Computed values

crystal & space group & system & theory & remark & result & expt. \\
\hline
LiBiZr$_2$O$_6$ & #146 & - & DFT (PBEsol) & - & density 6.284 g/cm3; average nearest-neighbor distance ⟨d$_{NN}$⟩ 2.088 Å; unit cell dimension a 5.619 Å; c-axis length 14.33 Å; Zr-site bond distance averaged over the first neighbor shell 2.080 Å & - \\
Al$_2$NP & #156 & - & DFT (PBEsol) & without LO-TO splitting & highest phonon wavenumber at q = 0 (without LO–TO splitting) 645 cm^-1 & - \\
ordered In$_{0.5}$Al$_{1.5}$O$_3$ & #8 & -0.5% biaxial strain parallel to (001) & DFT (PBE) & - & first-shell O bond distance (max.) 2.199 Å; relative change in the (001) interplanar spacing 0.276 % & - \\
ordered In$_{0.75}$Ga$_{0.25}$Se & #156 & -1% biaxial strain parallel to (10$\bar{1}$0) & PBE+D3(BJ) & doubtful: the gap is so narrow that the bands may be inverted & hole effective mass m$_h$* harmonically averaged over directions 0.087 m_0 & - \\
Hf$_6$Ni$_7$Ga$_{16}$ & #225 & - & DFT (PBE) & - & maximum local spin moment 0.000 Bohr magnetons & - \\
14H-SiC & - & +2% biaxial strain parallel to (0001) & DFT (PBE) & - & V/N 10.9 A^3/atom & unstrained SiC (P3m1): volume 10.35 Å³/atom (diffraction) \\
WMo3Te8 & Pmm2 & -1% uniaxial strain along [100] & rev-vdW-DF2 & - & unit cell dimension a 3.499 Å; unit-cell edge length b 14.10 Å; c-axis length 6.136 Å; density 8.186 g/cm3; average nearest-neighbor distance ⟨d$_{NN}$⟩ 2.728 Å; min. Te–1NN distance 2.726 Å & - \\
BN & #42 & +1.5% biaxial strain parallel to (010) & rev-vdW-DF2 & - & ΔE vs. the undeformed cell 12.77 meV atom⁻¹; half-trace of the in-plane stress tensor (compression negative) 15.02 GPa & - \\
LiInIr4O8 & F-43m & - & DFT (PBE) & - & V/N 12.5 A^3/atom & - \\
ordered AgGa$_{0.5}$Al$_{0.5}$S$_2$ & #82 & +0.8% biaxial strain parallel to (001) & PET-OMAD-S (machine-learned potential) & - & V/N 20.9 A^3/atom & - \\
Si2CN4 & Aea2 & - & DFT (PBEsol) & - & first-shell Si bond distance (max.) 1.739 Å & - \\
ordered Sn$_{0.75}$Ge$_{0.25}$O$_2$ & #65 & -1% [010] uniaxial strain & DFT (PBE) & - & electron band mass 0.16 m_0 & - \\
ordered Sn$_{0.5}$Ge$_{0.5}$O & #129 & +1.6% biaxial strain parallel to (001) & rev-vdW-DF2 & - & relative change in the (001) interplanar spacing -0.926 % & - \\
cubic ZrOS & - & - & MACE-MPA-0 (machine-learned potential) & - & bulk elastic modulus 140 GPa & - \\
Ca4Ag2PbBi & R-3m & - & DFT (PBE) & - & unit cell dimension a 5.402 Å; c-axis length 26.52 Å; density 5.888 g/cm3; average nearest-neighbor distance ⟨d$_{NN}$⟩ 3.245 Å & - \\
HfNb3Si4 & Pm & +2.4% uniaxial strain along [100] & PET-OMat-S (machine-learned potential) & - & V/N 16.1 A^3/atom & - \\
FeSb$_2$ & #140 & +1% [001] uniaxial strain & DFT (PBEsol) & - & near-Fermi-level density of states (DOS, window half-width ≈ 0.2 eV) 0.843 states/eV per atom; maximum local spin moment 1.487 Bohr magnetons; ΔE vs. the undeformed cell 0.933 meV atom⁻¹; uniaxial stress (+ tensile, − compressive) 1.532 GPa & - \\
YSc4N5 & C2/m & -1% biaxial strain in the (001) plane & PBE0 & - & theoretical band-gap energy 1.54 eV & - \\
VSn$_4$S$_9$Se & #156 & - & DFT (r2SCAN) & doubtful: it includes the strain energy of another functional's geometry & enthalpy of formation -0.57 eV per atom & - \\
SnC & #186 & - & DFT (PBEsol) & - & V/N 16.0 A^3/atom & - \\
FePt & #166 & ferromagnetic (0001) planes stacked antiferromagnetically & DFT (PBE) & - & near-Fermi-level density of states (DOS, window half-width ≈ 0.4 eV) 0.968 states/eV per atom; maximum local spin moment 2.949 Bohr magnetons & FePt (P4/mmm): ordered moment 2.8 μB (for Fe) \\
ScLuO$_3$ & #156 & -1% [1$\bar{1}$00] uniaxial strain & DFT (PBEsol) & - & unit cell dimension a 3.435 Å; c-axis length 5.595 Å; density 7.705 g/cm3; average nearest-neighbor distance ⟨d$_{NN}$⟩ 2.130 Å; min. Sc–1NN distance 2.042 Å; first-shell Sc bond distance (max.) 2.100 Å & - \\
CsInCl2 & Cmcm & on the lattice of CsNaCl2 & DFT (r2SCAN) & - & average nearest-neighbor distance ⟨d$_{NN}$⟩ 2.934 Å; mean distance d$_{avg}$ of the 5 nearest atoms from the In site 2.958 Å & - \\
LiCaAlF6 & P312 & - & PET-MAD-S 1.6 (machine-learned potential) & - & enthalpy of formation -3.88 eV per atom & - \\